First-principles data

formula, symmetry, case, functional, remark, result, observed
K3Ag6NbP2S12, I222, -, GGA-PBE, -, mean electron mass 0.47 m_e, -
PtMoTe4, P-6m2, "neutral Te vacancy (next to 3 Mo), 24-atom cell", rev-vdW-DF2, -, mean outward shift of the defect site's first shell of neighbours -0.003 Å; largest shift of a host atom 0.053 Å, -
γ-Si3N4, Fd-3m, "point defect Ga_Si (4-fold site), 1 in 12", GGA-PBE, -, substitution energy 3.15 eV, -
Tl3NbSe4, I-43m, -, MACE-MPA-0 (machine-learned potential), -, volume 31.0 Å³/atom, -
Be3Zn3S4Se2 (010) surface, Cm, 5.6 Å film, HSE06@PBE, -, electron affinity 3.58 eV, -
InSe, Pnnm, -, HSEsol, -, computed band gap 1.48 eV, "InSe (ε and β): band gap = 1.25 eV (298 K, direct, approximate)"
ZrMoTeO8, P3m1, -, DFT-LDA, doubtful, hole mass (harmonic mean over directions) 5.270 m_e, -
In2AlSb3, P3m1, "(11-20) surface, 6.8 Å film", GGA-PBEsol, -, surface energy 0.50 J/m2, -
ScAlN2, P3m1, "C substituting for N (site 2 of 6), 1 in 18", rSCAN, -, net spin moment of the cell 1 μB; largest spin moment on one atom 0.373 μB, -
rutile GeO2, P42/mnm, -, GGA-PBE, -, energy of formation -1.61 eV/atom, formation enthalpy = -2.004 eV/atom (298.15 K)
AuGe2, Fm-3m, -, GGA-PBE, doubtful: it includes the strain energy of another functional's geometry, energy of formation 0.10 eV/atom, -
TiS3, P21/m, "sheet, 1 layer", r2SCAN+D3(BJ), -, electron affinity 5.05 eV, -
In3GaSb4, P-43m, -, GGA-PBE, doubtful, highest zone-centre vibration of the computed cell 176.4 cm⁻¹, -
H2Cd2O2BrCl (11-20) surface, P3m1, 7.4 Å film, HSE06 hybrid DFT, -, electron affinity 3.69 eV, -
NiSi (010) surface, Pmmn, 16.3 Å film, GGA-PBEsol, -, mean distance to the nearest neighbour 2.318 Å; distance between the film's outermost nuclei 14.66 Å; shortest distance between two atoms 2.256 Å, -
silver subfluoride (Ag2F), P-3m1, "(11-20) surface, 7.6 Å film", MACE-MPA-0 (machine-learned potential), -, surface energy 0.64 J/m2, -
WS2, P63/mmc, "two-dimensional (2D) nanosheet, 3 layers", HSE06@PBE, -, ionization energy 5.32 eV, "WS2 (R3m): ionisation energy = 5.74 eV (film, 1 layer)"
In2SbGa6Al3P12, C2, -, rev-vdW-DF2, doubtful: it includes the strain energy of another functional's geometry, energy of mixing from InGa2AlP4 and SbGa2AlP4 in the Amm2 structure 14.85 meV/atom, -
cinnabar CdTe, -, -, GGA-PBE, -, computed band gap 0.19 eV, "CdTe (phase not stated): band gap = 1.44 eV (300 K, direct; zincblende and wurtzite not distinguished)"
SnSi4C5, Imm2, "point defect Si_C^{0} (next to 3 Si), 30-atom cell", GGA-PBE, -, computed widest gap near the Fermi level 0.505 eV; computed gap between filled and empty levels 0.505 eV, -
Sn2SiGeO8, Pmmm, -, GGA-PBEsol, -, bulk modulus 216 GPa, -
CoNiGe2 (010) surface, Pmn21, 10.5 Å film, GGA-PBEsol, -, work function 4.74 eV, -
zinc-blende SiGe (110) surface, F-43m, "7.8 Å film, hydrogen-capped", PBE0@PBE, -, electron affinity 2.76 eV, -
Al7P2As5, R3m, "Be substituting for Al (site 1 of 7), 1 in 21", GGA-PBE, -, substitution energy 1.53 eV, -
Al2PAs (11-20) surface, R3m, 9.9 Å film, GGA-PBE, -, surface energy 0.78 J/m2, -
Sc3InAlN5 (110) surface, I4mm, 8.8 Å film, RPBE, -, electron affinity 2.38 eV, -
rock-salt ZrN, Fm-3m, "(110) surface, 4.8 Å film", GGA-PBEsol, -, work function 3.19 eV, ZrN (Fm-3m): work function = 3.9 eV
PbZnO2, P4mm, "two-dimensional (2D) nanosheet, 2 layers", DFT-LDA, -, mean electron mass 0.34 m_e, -
gamma′-TaCo3 (111) surface, -, 4.1 Å film, GGA-PBEsol, -, work function 4.86 eV, -
GaB2As3, P3m1, "point defect Si_Ga (site 2 of 2), 25% Si", r2SCAN meta-GGA, -, lattice constant a 3.541 Å; lattice constant c 18.11 Å; mean distance from the doped site to its 4 nearest neighbours 2.361 Å; change in volume per atom -0.670 %, -
layered hexagonal AlN (11-20) surface, P63/mmc, 6.6 Å film, GGA-PBE, -, electron affinity 2.84 eV, "AlN (phase not stated): electron affinity = 1.9 eV (clean surface, approximate)"
Hf3Ti3N4O6, Amm2, "point defect Hf_Ti^{0} (next to 2 N and 4 O), 48-atom cell, from the pure elements", r2SCAN+D3(BJ)-ATM, doubtful: it includes the strain energy of another functional's geometry, defect formation energy -1.05 eV, -